First-principles data

crystal  symmetry  method  ΔEf [eV atom⁻¹]  experiment
NiGe2  Fm-3m  r²SCAN  -0.1  -
ytterbium cobalt oxide (YbCoO3)  No. 62  r2SCAN+U  -2.4  -
magnesium scandium ruthenium oxide (Mg2ScRuO6)  No. 1  r²SCAN  -2.5  -
LiPdS  P4/nmm  r²SCAN  -0.6  -
copper bromide (CuBr)  No. 180  r2SCAN+D4  -0.2  CuBr (F-43m): formation enthalpy -104.6 kJ/mol (298 K)
lanthanum zinc titanium oxide (La2ZnTiO6)  No. 148  r²SCAN  -3.3  -
strontium magnesium uranium oxide (Sr2MgUO6)  No. 12  r²SCAN  -3.3  -
NaZnF3  Pnma  r²SCAN  -2.8  formation enthalpy -1341 kJ/mol, or -2.779 eV/atom (powder, 298 K, quantitative DTA of the reaction NaF + ZnF2)
GaTaO4  Pbcn  HSEsol  -2.6  -
La-Pt-Bi compound La2Pt4Bi  No. 123  GGA-PBE  -0.9  -
Ra3AsBr3  No. 221  r2SCAN+rVV10  -2.0  -
rubidium manganese fluoride (RbMnF4)  No. 148  GGA-PBE  -2.6  -